Simulation summary

Calculations on Cs1 Li2 P1 in #166 with PBEsol (remark: without LO-TO splitting) yield an ω<sub>max</sub>(Γ) of 457 cm^-1.

Calculations on Al3 Ge3 Nb2 Ni4 in #139 with PBEsol (remark: without LO-TO splitting) yield an ω<sub>max</sub>(Γ) of 329 cm^-1.

Calculations on PbTe in P63/mmc (+2.4% biaxial strain in the (11-20) plane) with PBEsol (remark: without LO-TO splitting) yield an ω<sub>max</sub>(Γ) of 104 cm^-1. In experiments on unstrained PbTe (rocksalt, Fm-3m), the highest zone-centre phonon is 31.46 cm⁻¹ (296 K, inelastic neutron scattering).

Calculations on romarchite (tin monoxide) with LDA (remark: without LO-TO splitting) yield an ω<sub>max</sub>(Γ) of 485 cm^-1.

Calculations on Ag2 Ca1 La1 in #225 with r²SCAN (remark: without LO-TO splitting) yield an ω<sub>max</sub>(Γ) of 165 cm^-1.

With PBEsol, we obtain for Cu2 In2 S3 Te1 in #5 (+3.6% [100]/[010] shear strain) (remark: without LO-TO splitting) an ω<sub>max</sub>(Γ) of 304 cm^-1.

With PET-MAD-S 1.6 (machine-learned potential), we obtain for Cd1 Mg1 S1 Se1 in #109 (remark: without LO-TO splitting) an ω<sub>max</sub>(Γ) of 268 cm^-1.

With PET-OMat-S (machine-learned potential), we obtain for Heusler MnCo<sub>2</sub>Si (+1% equibiaxial strain in (001)) (remark: without LO-TO splitting) an ω<sub>max</sub>(Γ) of 301 cm^-1.

With PBEsol, we obtain for Co1 Mn2 Zn1 in #99 (+1.5% (100) biaxial strain, out-of-plane dimension fixed) (remark: without LO-TO splitting) an ω<sub>max</sub>(Γ) of 274 cm^-1.

Calculations on K1 S5 Tl1 in #8 (constrained to the RbTlS<sub>5</sub> lattice) with PBEsol (remark: without LO-TO splitting) yield an ω<sub>max</sub>(Γ) of 476 cm^-1.

Calculations on C2 Hf1 W2 in #71 (constrained to the TiW<sub>2</sub>C<sub>2</sub> lattice) with SevenNet-l3i5 (machine-learned potential) (remark: without LO-TO splitting) yield an ω<sub>max</sub>(Γ) of 667 cm^-1.

Calculations on Ni1 Pd1 Te4 in #10 (+6.75% [001]/[010] shear strain) with HSE06+D3(BJ) (remark: without LO-TO splitting) yield an ω<sub>max</sub>(Γ) of 238 cm^-1.

Calculations on Al1 Li1 O8 Se2 in #12 with r²SCAN (remark: without LO-TO splitting) yield an ω<sub>max</sub>(Γ) of 1000 cm^-1.

Calculations on Ge1 S3 Te1 Zr1 in #156 with r2SCAN+rVV10 (remark: without LO-TO splitting) yield an ω<sub>max</sub>(Γ) of 359 cm^-1.

Calculations on Ba1 Na2 P2 Sr1 in #115 with N12 (remark: without LO-TO splitting) yield an ω<sub>max</sub>(Γ) of 225 cm^-1.

Calculations on Ni6 W1 Zn1 in #123 (-1% equibiaxial strain in (001)) with r²SCAN (remark: without LO-TO splitting) yield an ω<sub>max</sub>(Γ) of 287 cm^-1.

With SevenNet-0 (machine-learned potential), we obtain for Ba3GeSn2O9 in P-3m1 (remark: without LO-TO splitting) an ω<sub>max</sub>(Γ) of 705 cm^-1.

With PET-OMat-S (machine-learned potential), we obtain for Hg4 S2 Se3 Zn1 in #44 (remark: without LO-TO splitting) an ω<sub>max</sub>(Γ) of 274 cm^-1.

With r²SCAN, we obtain for ordered Hg<sub>0.75</sub>Zn<sub>0.25</sub>Te in #121 (remark: without LO-TO splitting) an ω<sub>max</sub>(Γ) of 169 cm^-1.

Calculations on As4 Ca4 Hg1 Zn3 in #1 with MACE-MPA-0 (machine-learned potential) (remark: without LO-TO splitting) yield an ω<sub>max</sub>(Γ) of 189 cm^-1.

Calculations on Hf3 N2 O3 in #63 with r²SCAN (remark: without LO-TO splitting) yield an ω<sub>max</sub>(Γ) of 733 cm^-1.

Calculations on K3RbAg2Bi2 in Pm with LC-ωPBE (remark: without LO-TO splitting) yield an ω<sub>max</sub>(Γ) of 183 cm^-1.

With PBEsol, we obtain for I4 Na2 Pb1 in #65 (-1.2% equibiaxial strain in (001)) (remark: without LO-TO splitting) an ω<sub>max</sub>(Γ) of 157 cm^-1.

With PBEsol, we obtain for Cd1 O6 Te1 Ti1 in #149 (constrained to the MgTiTeO<sub>6</sub> lattice) (remark: without LO-TO splitting) an ω<sub>max</sub>(Γ) of 712 cm^-1.

With PBEsol, we obtain for Al2 As3 B1 in #119 (remark: without LO-TO splitting) an ω<sub>max</sub>(Γ) of 580 cm^-1.

With r²SCAN, we obtain for Ag1 Ni1 in #166 (remark: without LO-TO splitting) an ω<sub>max</sub>(Γ) of 269 cm^-1.

With PBEsol, we obtain for Al<sub>2</sub>O<sub>3</sub> (alumina) in #58 (remark: without LO-TO splitting) an ω<sub>max</sub>(Γ) of 1169 cm^-1. Measurements on Al2O3 (corundum, R-3c) find a highest zone-centre phonon of 751 cm⁻¹ (ceramic, Raman backscattering).

Calculations on Ag1 Au2 Co1 In2 in #5 with r²SCAN (remark: not the ground state; doubtful: the cell may not be fully relaxed; without LO-TO splitting) yield an ω<sub>max</sub>(Γ) of 207 cm^-1.

Calculations on Ba1 La1 P2 Pd2 in #164 with HSE06 (remark: without LO-TO splitting) yield an ω<sub>max</sub>(Γ) of 264 cm^-1.

Calculations on Cu2 In1 Ni1 in #123 with r²SCAN (remark: without LO-TO splitting) yield an ω<sub>max</sub>(Γ) of 228 cm^-1.

Calculations on MgSiO3 post-perovskite in Cmcm with HSE06 (remark: without LO-TO splitting) yield an ω<sub>max</sub>(Γ) of 837 cm^-1. As measured, MgSiO3 (R-3) has a highest zone-centre phonon of 802 cm⁻¹ (powder, 293 K, Raman spectroscopy).

Calculations on Au1 Pt5 in #123 (+1.2% equibiaxial strain in (001)) with EAM (force field) (remark: without LO-TO splitting) yield an ω<sub>max</sub>(Γ) of 146 cm^-1.